At the PET-OMat-S+D3(BJ) (machine-learned potential) level, LaScInN₃ (space group #44) (remark: doubtful: it relaxed to a cell whose proportions differ from the given one's by over 8%) shows an atomic volume of 14.2 Å³ per atom. According to DFT (r2SCAN), YGaF6 (space group Fm-3m) has a lattice constant a of 8.111 Å, a crystallographic density D_x of 3.393 g/cm3, a mean NN distance of 1.921 Å, a smallest first-neighbour distance of yttrium of 2.170 Å and a longest Y–neighbour distance in the first coordination sphere of 2.170 Å. According to vdW-DF3-opt2, alpha-Ti (space group P63/mmc) (-0.8% uniaxial strain along [1-100]) has an atomic volume of 16.8 Å³ per atom. Experiment gives unstrained Ti (P63/mmc) a volume of 17.66 Å³/atom (diffraction). At the HSEsol level, AuCdCuZn (space group #216) shows a calculated E_g of 0.00 eV. According to HSEsol+SOC, Ca₂AuZn₃ (space group #166) has a density of electronic states g(E) within roughly 0.2 eV on either side of the Fermi level of 0.457 states/eV per atom. At the DFT (PBEsol) level, Cs₂Pb₂O₃ (space group #199) shows a formation energy from the elements of -1.27 eV atom⁻¹. According to AM05, Na₂TlNbO₄ (space group #121) (-3% biaxial strain parallel to (001)) (remark: without LO-TO splitting) has a maximum zone-center phonon frequency (no LO-TO splitting) of 796 cm⁻¹. At the rVV10 level, orthorhombic CuGeO₃ (space group #51) ((001) biaxial strain, ε_∥ = +1%, ε_⊥ = 0) (remark: not the ground state) shows a largest local spin magnetic moment μ_spin of 0.645 Bohr magnetons, an energy difference ΔE with respect to the unstrained lattice of 1.531 meV per atom and a direction-averaged in-plane stress σ_ip (positive for tension) of 1.947 GPa.